First-principles data

Compound  Space group  Case  Theory  Remark  Result  experiment
Zr2PtSi2  C2/m  Ti substituting for Zr, 1 in 14  r²SCAN  -  a-axis length 6.583 Å; b 8.231 Å; lattice constant c 3.792 Å; mean dopant–neighbour distance over the 15 closest atoms 3.065 Å; relative change in mean atomic volume -0.743 %  -
tetragonal BaPtGe<sub>3</sub>  I4mm  -  r²SCAN  -  a-axis length 4.597 Å; lattice constant c 10.25 Å; theoretical density 8.438 g/cm^3; average nearest-neighbor distance ⟨d<sub>NN</sub>⟩ 2.717 Å; smallest interatomic separation 2.539 Å  a = 4.564, c = 10.234 Å (293 K, Guinier powder XRD)
tetragonal Rb<sub>2</sub>MgCdF<sub>6</sub>  P4/mmm  -  r²SCAN  -  a-axis length 5.962 Å; lattice constant c 4.281 Å  -
M'-yttrium orthotantalate  P2/c  Fe<sub>Ta</sub> defect, 1 out of 4  HSE06  -  a-axis length 5.066 Å; b 5.462 Å; lattice constant c 5.259 Å; mean dopant–neighbour distance over the 6 closest atoms 1.883 Å; relative change in mean atomic volume -1.880 %  -
orthorhombic MnFeNi<sub>2</sub>  Pmmm  -  GGA-PBEsol  not the ground state  a-axis length 2.444 Å; b 3.550 Å; lattice constant c 4.900 Å; theoretical density 8.914 g/cm^3; average nearest-neighbor distance ⟨d<sub>NN</sub>⟩ 2.444 Å; smallest interatomic separation 2.444 Å  -
monoclinic K<sub>2</sub>SCl<sub>6</sub>  C2/m  -  r²SCAN  -  a-axis length 11.91 Å; b 6.876 Å; lattice constant c 6.876 Å  -
rhombohedral VIn<sub>2</sub>AlO<sub>6</sub>  R3  Mn<sub>V</sub> defect, 1 out of 4  r²SCAN  -  a-axis length 5.221 Å; lattice constant c 13.72 Å; mean dopant–neighbour distance over the 6 closest atoms 2.122 Å; relative change in mean atomic volume 0.526 %  -
monoclinic HfW<sub>3</sub>Mo<sub>4</sub>N<sub>8</sub>  Pm  Se<sub>N</sub> defect (site 2 of 8), 1 out of 16  r²SCAN  -  a-axis length 5.080 Å; b 2.954 Å; lattice constant c 11.46 Å; mean dopant–neighbour distance over the 6 closest atoms 2.444 Å; relative change in mean atomic volume 4.453 %  -
Ca2PbBr6  -  Se substituting for Br (next to 1 Ca and 2 Pb) in a sheet, 1 in 18  HSE06  -  a-axis length 4.313 Å; b 22.65 Å; thickness excluding van der Waals radii 3.270 Å; mean dopant–neighbour distance over the 3 closest atoms 2.936 Å; relative variation of the area per atom -0.755 %  -
tetragonal YSi<sub>3</sub>  I4/mmm  -  r²SCAN  -  a-axis length 7.215 Å; lattice constant c 10.86 Å  -
monoclinic MgAg<sub>3</sub>ZnGa  P2<sub>1</sub>/m  -  r²SCAN  -  a-axis length 7.722 Å; b 2.937 Å; lattice constant c 9.306 Å  -
HfTiN2O  I4mm  Zr substituting for Ti, 1 in 5  r²SCAN  -  a-axis length 3.901 Å; lattice constant c 10.51 Å; relative change in mean atomic volume 2.121 %  -